Simulation summary

| Crystal | Symmetry | System | Method | Remark | Result | measured |
|---|---|---|---|---|---|---|
| ordered TaW0.5Mo0.5 | Fm-3m, no. 225 | - | PBEsol | - | lowest optical phonon at the zone centre (negative if imaginary) 170.4 cm⁻¹ | - |
| TiNb2CoIr2Al6 | Cmmm, no. 65 | - | PBEsol | - | bulk modulus 174 GPa | - |
| Ba2SrO3 | Immm, no. 71 | uniaxial strain ∥ [010]: +3%, transverse dimensions constant | DD-r²SCANH | - | calculated smallest direct gap 4.890 eV | - |
| Pb2ZnSSe2 | P-3m1, no. 164 | in the unit cell of Pb2SnSSe2 | TM | - | calculated smallest direct gap 0.479 eV | - |
| Zn3S2Te | I-4m2 | - | LDA | - | elastic constant C33 108.5 GPa; elastic constant C44 39.89 GPa; Poisson's ratio (Hill average) 0.343; longitudinal speed of sound in a polycrystal 4.909 km/s; transverse speed of sound in a polycrystal 2.403 km/s; elastic Debye temperature 291.1 K | - |
| Ba2AsCl | R-3m, no. 166 | - | LDA | - | lowest optical phonon at the zone centre (negative if imaginary) 77.65 cm⁻¹ | - |
| LuBiO3 | R-3 | - | SCAN0 | - | calculated band gap 4.65 eV | - |
| ordered Si1.5Ge0.5C3 | Cm, no. 8 | -0.75% isotropic strain within the (100) plane | HSE06 | - | lattice constant a 15.66 Å; lattice constant b 3.005 Å; lattice constant c 4.377 Å; density 3.843 g/cm³; mean distance to the nearest neighbour 1.726 Å; shortest distance from C to its first shell of neighbours 1.608 Å | - |
| YTaO4 | C2/m, no. 12 | - | r2SCAN | - | volume 15.2 Å³/atom | YTaO4 (P2/c): volume = 12.22 Å³/atom (diffraction) |
| Ta2W2Nb | I4mm, no. 107 | - | r2SCAN | - | density 16.04 g/cm³; mean distance to the nearest neighbour 2.780 Å; lattice constant a 3.238 Å; lattice constant c 16.25 Å; mean distance from the Nb site to its 8 nearest neighbours 2.824 Å | - |
| CaP2O6 | C2/m, no. 12 | - | LDA | - | formation energy -2.59 eV/atom | CaP2O6 (amorphous): formation enthalpy = -2.828 eV/atom (298 K, glassy) |
| ScAlWO6 | P-31c, no. 163 | - | PBEsol | - | elastic Debye temperature 628.4 K | - |
| B2NP | P-4m2, no. 115 | at 6 GPa | PBEsol | without LO-TO splitting | highest zone-center phonon frequency 933 cm-1 | - |
| ordered Zr0.75Hf0.25N | Pmm2, no. 25 | - | SevenNet-0 (machine-learned potential) | - | formation energy -1.69 eV/atom | - |
| TaCoGe | P4/nmm, no. 129 | in the unit cell of ZrCoGe | r2SCAN | - | density of states within about 0.2 eV of the Fermi level 0.449 states/eV per atom | - |
| TiP | R3m, no. 160 | - | PBEsol | doubtful | resistivity from phonons at 300 K (in the basal plane) 25.35 μΩ cm; resistivity from phonons at 300 K (along c) 47.75 μΩ cm; electron-phonon coupling constant λ 0.115; electrons' mean free path at 300 K 11.53 nm | - |